{"formula": "NiCuSn", "sg": "I4mm, No. 107", "xc": "MACE-MPA-0 (machine-learned potential)", "volume per atom [Å^3/atom]": 14.8}
{"formula": "PtCu3", "sg": "Pm-3m", "case": "+0.75% biaxial strain in the (111) plane", "xc": "SevenNet-l3i5 (machine-learned potential)", "remark": "without LO-TO splitting", "highest optical phonon frequency at Γ [1/cm]": 220}
{"formula": "NbRu2Al", "sg": "P4/mmm, No. 123", "xc": "GGA-PBEsol", "calculated E_gap [eV]": 0.00}
{"formula": "YNi2P2", "sg": "I4/mmm", "xc": "GGA-PBEsol", "DOS near E_F (about ±0.2 eV) [states/eV per atom]": 0.298, "intraband plasma frequency ω_p (isotropic average) [eV]": 4.186, "in-plane Drude plasma frequency [eV]": 4.004, "c-axis Drude plasma frequency [eV]": 4.529, "directionally averaged resistivity–mean free path product [10⁻¹⁶ Ω m²]": 15.39, "(ρλ)_ab [10⁻¹⁶ Ω m²]": 17.05}
{"formula": "MgHgS2", "sg": "P-4m2, No. 115", "case": "+2% biaxial strain in the (001) plane", "xc": "GGA-PBEsol", "electron effective mass m* [m_e]": 0.14}
{"formula": "wolfram", "sg": "Im-3m, No. 229", "case": "+1% biaxial strain in the (111) plane", "xc": "GGA-PBEsol", "unit-cell edge length a [Å]": 3.167, "mass per unit volume [g/cm³]": 19.23, "mean nearest-neighbour distance [Å]": 2.709, "shortest W nearest-neighbour distance [Å]": 2.709, "longest W bond length in the first coordination shell [Å]": 2.754, "strain perpendicular to the (111) plane [%]": -0.841, "experiment": "unstrained W (bcc, Im-3m): a = 3.17 Å, density = 19.4 g/cm³ (293 K)"}
{"formula": "A15 Nb3Ir", "xc": "CHGNet 0.3.0 (machine-learned potential)", "remark": "without LO-TO splitting", "highest optical phonon frequency at Γ [1/cm]": 197}
{"formula": "B2 ruthenium monoaluminide", "xc": "r²SCAN", "ΔH_f [eV per atom]": -0.72, "experiment": "formation enthalpy = -120 kJ/mol"}
{"formula": "Ge2O", "sg": "P-3m1, No. 164", "xc": "GGA-PBEsol", "(ρλ)_ab [10⁻¹⁶ Ω m²]": 6.755, "c-axis resistivity–mean free path product [10⁻¹⁶ Ω m²]": 9.309}
{"formula": "Heusler TiNi2Sn", "xc": "r²SCAN+rVV10", "DOS near E_F (about ±0.2 eV) [states/eV per atom]": 0.611, "average Fermi velocity [10⁵ m/s]": 3.315}
{"formula": "disodium telluride", "sg": "Fm-3m, No. 225", "xc": "GW (G0W0 from PBE)", "calculated minimum direct energy gap [eV]": 3.491}
{"formula": "zinc-blende gallium(III) antimonide", "case": "+2% biaxial strain in the (001) plane", "xc": "GGA-PBEsol", "B_0 [GPa]": 47, "experiment": "unstrained GaSb (F-43m): bulk modulus = 56.14 GPa (298 K, isothermal)"}
{"formula": "Ca2PI", "sg": "R-3m", "case": "-2.4% biaxial strain in the (11-20) plane", "xc": "mBJ", "remark": "doubtful", "electron effective mass m* [m_e]": 0.48}
{"formula": "titanium tin carbide MAX phase", "sg": "P6_3/mmc, No. 194", "xc": "GGA-PBEsol", "mass per unit volume [g/cm³]": 6.460, "mean nearest-neighbour distance [Å]": 2.325, "unit-cell edge length a [Å]": 3.139, "c [Å]": 13.64, "average of the 12 shortest interatomic distances from the Sn site [Å]": 3.036, "experiment": "density = 6.36 g/cm³, a = 3.163, c = 13.675 Å"}
{"formula": "cristobalite-type boron arsenate", "case": "at 9 GPa", "xc": "GW (G0W0 from PBE)", "calculated minimum direct energy gap [eV]": 8.072}
{"formula": "CaGaSiH", "sg": "P3m1", "case": "+3% biaxial strain in the (0001) plane", "xc": "MACE-MPA-0 (machine-learned potential)", "volume per atom [Å^3/atom]": 17.5, "experiment": "unstrained CaGaSiH (P3m1): volume = 17.26 Å³/atom (diffraction)"}